First-principles data

When Pt$_2$CoNiGa$_2$ [P$\bar{1}$, No. 2] is calculated with DFT-r2SCAN, the V/N is 13.4 A^3/atom.

We ran DFT-HSE06 on LaAlNb$_2$O$_8$ [P2, No. 3] and found that its V/N is 12.0 A^3/atom.

When CGe$_3$ [Pmmn, No. 59] is calculated with BEEF-vdW, the V/N is 17.8 A^3/atom.

We ran DFT-r2SCAN on La$_2$Pd$_2$Si$_3$Ge [Amm2, No. 38] and found that its V/N is 20.0 A^3/atom.

When Ba$_2$SrSnTe$_4$ [Amm2, No. 38] is calculated with DFT-HSE06, the V/N is 40.1 A^3/atom.

We ran DFT-r2SCAN on Ga$_2$AlP$_2$Sb [Imm2, No. 44] and found that its V/N is 23.0 A^3/atom.

When Ti2RuCoSi2 [Pmn21] is calculated with PET-OMat-S (machine-learned potential), the V/N is 13.9 A^3/atom.

When CsK$_2$Cl$_3$ [Immm, No. 71] is calculated with DFT-PBEsol, the V/N is 34.2 A^3/atom.

We ran DFT (LDA) on CsZnBr$_3$ [C2/m, No. 12] (remark: doubtful: it relaxed to a cell whose proportions differ from the given one's by over 8%) and found that its V/N is 31.2 A^3/atom.

When WMn2Ga [Fm-3m] is calculated with DFT-PBEsol, the V/N is 12.4 A^3/atom.

When HfMn4As2 [P42/mnm] is calculated with DFT-PBEsol, the V/N is 12.9 A^3/atom.

When VOs [Pm$\bar{3}$m, No. 221] is calculated with MACE-MPA-0 (machine-learned potential), the V/N is 13.6 A^3/atom.

When Ca$_3$Cu$_7$MgZn [R3m, No. 160] is calculated with DFT-HSE06, the V/N is 17.8 A^3/atom.

When ZrPd2Au [I4/mmm] is calculated with DFT-PBEsol, the V/N is 16.3 A^3/atom.

We ran PET-OMat-S (machine-learned potential) on CoPdNi2 [P4/mmm] and found that its V/N is 12.0 A^3/atom.

We ran DFT (LDA) on LiAuS2 [C2/m] and found that its V/N is 18.1 A^3/atom.

We ran DFT-HSE06 on Sr$_2$CdBi$_2$ [Cmc2$_1$, No. 36] and found that its V/N is 35.8 A^3/atom.

When ZnHfO$_3$ [R3c, No. 161] is calculated with DFT-r2SCAN, the V/N is 11.5 A^3/atom.

When CaCdO$_2$ [P4/mmm, No. 123] is calculated with DFT-r2SCAN, the V/N is 14.5 A^3/atom.

We ran vdW-DF2 on PdPt$_3$Ni$_4$Sn$_8$ [I4mm, No. 107] and found that its V/N is 21.7 A^3/atom.

When MgNi$_5$P$_2$ [Immm, No. 71] is calculated with DFT-PBEsol, the V/N is 12.0 A^3/atom.

When Mo$_5$Al$_3$ [I4/mcm, No. 140] is calculated with EAM (force field), the V/N is 15.9 A^3/atom.

When Ti$_8$NiIrCo$_2$ [I4/mmm, No. 139] is calculated with DFT-PBEsol, the V/N is 14.1 A^3/atom.

We ran DFT-r2SCAN on CdZn$_2$Se$_2$Te [P3m1, No. 156] and found that its V/N is 26.6 A^3/atom.

When BaPtTeO6 [P312] is calculated with DFT-PBEsol, the V/N is 15.3 A^3/atom.

When Cd$_2$Zn$_2$S$_3$Se [R3m, No. 160] is calculated with Stillinger-Weber (force field), the V/N is 23.1 A^3/atom.

When MgZnGeSiO$_6$ [Cc, No. 9] is calculated with DFT-r2SCAN, the V/N is 11.0 A^3/atom.

We ran SevenNet-l3i5 (machine-learned potential) on NbCo [P6$_3$/mmc, No. 194] and found that its V/N is 14.2 A^3/atom.

We ran SevenNet-0 (machine-learned potential) on ZnO (zinc(II) oxide) [I4/m, No. 87] and found that its V/N is 14.8 A^3/atom. As measured, ZnO (P63mc) has a volume of 11.90 Å³/atom (298 K, diffraction).

We ran DFT-r2SCAN on NaLiTe [P4/nmm, No. 129] and found that its V/N is 25.0 A^3/atom. Experiment gives NaLiTe (Pnma) a volume of 25.07 Å³/atom (diffraction).

We ran DFT-PBEsol on Sc$_6$Ru$_5$Sn [Immm, No. 71] and found that its V/N is 16.7 A^3/atom.

When Sn$_3$SiS$_4$Te$_4$ [P1, No. 1] is calculated with r2SCAN+D3(BJ), the V/N is 32.3 A^3/atom.